First-principles data

rigid-ion Morse (force field) predicts that Zn2SiO4 [No. 121] (under 3 GPa pressure) has a volume of 12.0 Å³ per atom. Experimentally, Zn2SiO4 (R-3) at ambient pressure has a volume of 12.52 Å³/atom (diffraction).